DFT (r2SCAN) gives monoclinic RhCoRu2Ni2 (Cm, monoclinic) a density ρ of 10.82 g cm⁻³, a mean nearest-neighbour (NN) spacing of 2.527 Å, a lattice parameter along the a axis of 5.242 Å, a lattice constant b of 8.376 Å, a lattice constant c of 6.855 Å and a lattice angle β of the conventional cell of 101.1 deg. DFT (r2SCAN) gives the (11-20) surface of Zr4GaPN2 (P-6m2) (6.6 Å film) a mean density of states in a window of roughly ±0.2 eV centred on EF of 0.495 states/eV per atom. DFT (r2SCAN) gives the (110) face of lautite (CuAsS) (7.1 Å film) a vacuum work function of 4.93 eV. DFT (r2SCAN) gives a (100)-oriented tetragonal TiCrN surface (P4/nmm, tetragonal) (4.4 Å film) (remark: doubtful: it includes the strain energy of another functional's geometry) a surface formation energy of 2.86 J/m^2. GAM gives a neutral vacancy on the Ge sublattice in a sheet of Ge6SnSe8 (30-atom cell) an ionization energy of 5.12 eV. vdW-DF2 gives an ultrathin sheet of orthorhombic CuZnBi (Cmcm, orthorhombic) (2 layers) (remark: doubtful) a vacuum work function of 4.36 eV. WC gives Mn substituting for Cu in Pt2CuAl (P4/mmm) (25% Mn) a mean density of states in a window of roughly ±0.4 eV centred on EF of 0.255 states/eV per atom, a spin polarization P close to the Fermi level of -19.70 %, a total magnetic moment per cell of 4.122 Bohr magnetons and a maximum spin magnetic moment on a single atom of 3.522 Bohr magnetons. DFT-PBEsol predicts that a (11-20)-oriented slab of Sr2LaTe3 (about 9 Å thick ({110} on the underlying cubic axes), with Pb for the outermost Sr) has a vacuum work function of 3.77 eV. SCAN+rVV10 predicts that a neutral vacancy on the Al sublattice (site 3 of 3) in tetragonal La2Ag3GaAl4 (P-4m2, tetragonal) (30-atom cell) has a mean density of states in a window of roughly ±0.4 eV centred on EF of 0.517 states/eV per atom. DFT (r2SCAN) predicts that a (001)-oriented slab of PtPd8Sn2 (about 12 Å thick (on the ordered crystal's own axes)) has a mean density of states in a window of roughly ±0.2 eV centred on EF of 0.544 states/eV per atom. DFT (r2SCAN) gives a (100)-oriented monoclinic YSc4AlN6 surface (C2/m, monoclinic) (9.5 Å film) a mean nearest-neighbour (NN) spacing of 2.043 Å, a geometric slab thickness excluding atomic radii of 7.941 Å and a shortest interatomic distance of 1.883 Å. DFT-PBEsol gives a (100)-oriented tetragonal Sc3Pd2 surface (P4/mbm, tetragonal) (10.9 Å film) a surface formation energy of 1.56 J/m^2. r²SCAN+D3(BJ) predicts that rhombohedral CuAgIrBr6 (R3, rhombohedral) has an average volume per atom of 25.1 Å3/atom. SevenNet-l3i5 (machine-learned potential) predicts that tetragonal Ti2TaCo3 (P4/mmm, tetragonal) has a bulk modulus B of 166 GPa. DFT-PBEsol gives a (100)-oriented tetragonal TiRh2Si surface (I4/mmm, tetragonal) (7.8 Å film) a surface formation energy of 2.43 J/m^2. DFT (r2SCAN) predicts that a (010)-oriented monoclinic Ga3P2As surface (Cc, monoclinic) (11.7 Å film) has an ionization energy of 5.41 eV. DFT (LDA) gives monoclinic Pt7Ag4 (C2/m, monoclinic) a mean density of states in a window of roughly ±0.4 eV centred on EF of 0.783 states/eV per atom. rSCAN gives the (010) face of orthorhombic CrAs2 (chromium diarsenide) (Cmc21, orthorhombic) (5.7 Å film) a magnetic moment of 1.00 μB per atom. DFT-PBEsol gives the (11-20) surface of 1T-PdSe2 (P-3m1) (5.6 Å film) a vacuum work function of 5.23 eV. Experiment gives PdSe2 (puckered pentagonal layered, Pbca) a work function of 4.88 eV (film, 20 layers, Kelvin probe force microscopy). r²SCAN+D3(BJ) gives substitutional Nb on the W site (next to 3 S and 3 Te) in trigonal Ta2W2S7Te (P3m1, trigonal) (1 in 8) (remark: doubtful: the cells may differ in a second way, such as a distortion that only some of them made, so their differences needn't come from the stated change) a substitution energy of -0.95 eV. hybrid DFT (HSE06) gives tetragonal Ba4Mg4Pb3Ge (I4mm, tetragonal) an average volume per atom of 32.9 Å3/atom. hybrid DFT (HSE06) gives neutral Cu at an interstitial site in trigonal Ba3Hf2MnO9 (P-3m1, trigonal) (30-atom cell) a theoretical highest occupied to lowest unoccupied eigenvalue gap of 1.970 eV, a total magnetic moment per cell of 7 Bohr magnetons and a maximum spin magnetic moment on a single atom of 3.459 Bohr magnetons. r²SCAN+SOC predicts that a neutral vacancy on the S sublattice (3-fold site) in monoclinic CdHg2S3 (C2, monoclinic) (24-atom cell, from the pure elements) (remark: doubtful: it includes the strain energy of another functional's geometry) has a formation enthalpy of 1.56 eV. DFT-PBEsol gives a (010)-oriented orthorhombic Ag2SiSe3 surface (Cmc21, orthorhombic) (10.8 Å film) an electron affinity (EA) of 4.33 eV. DFT (r2SCAN) gives Te substituting for Al in AgAlO2 (P63/mmc) (1 in 8) a lattice parameter along the a axis of 2.944 Å, a lattice constant c of 12.57 Å, an avg. dopant–NN distance (6 neighbors) of 2.123 Å and a relative variation of the volume per atom of 7.130 %. DFT (r2SCAN) gives the (001) surface of Rh4InSe8 (F-43m) (5.3 Å film) a mean nearest-neighbour (NN) spacing of 2.437 Å, a geometric slab thickness excluding atomic radii of 3.222 Å and a shortest interatomic distance of 2.374 Å. DFT-PBEsol predicts that substitutional W on the vanadium site (next to 3 Ge and 7 Si) in orthorhombic V2Mo2Ge3Si5 (Amm2, orthorhombic) (1 in 6) has a substitution energy of 0.28 eV. hybrid DFT (HSE06) gives a (100)-oriented tetragonal BaPd2GaSb surface (P4/nmm, tetragonal) (9.3 Å film) (remark: doubtful: it includes the strain energy of another functional's geometry) a surface formation energy of 0.71 J/m^2. DFT (r2SCAN) gives neutral Al on the Si site (site 2 of 3) in triclinic Co3AlSi5 (P-1, triclinic) (36-atom cell) a mean outward displacement of first-shell atoms from the defect site of 0.068 Å and a maximum host-atom displacement Δr_max of 0.083 Å. r²SCAN+D3(BJ) predicts that monoclinic ZrNbSn2Te2Se6 (Pm, monoclinic) has a density ρ of 5.724 g cm⁻³, a mean nearest-neighbour (NN) spacing of 2.664 Å, a lattice parameter along the a axis of 6.882 Å, a lattice constant b of 3.766 Å, a lattice constant c of 12.88 Å and a lattice angle β of the conventional cell of 90.32 deg. DFT (r2SCAN) gives a neutral vacancy on the Ta sublattice (next to 3 Hf, 4 Si and 8 Ta) in orthorhombic HfTa3Si2 (Fmm2, orthorhombic) (36-atom cell) a mean density of states in a window of roughly ±0.4 eV centred on EF of 0.508 states/eV per atom. DFT-PBEsol predicts that La4PtPd3 (Pmm2) has an E_form of -0.86 eV per atom.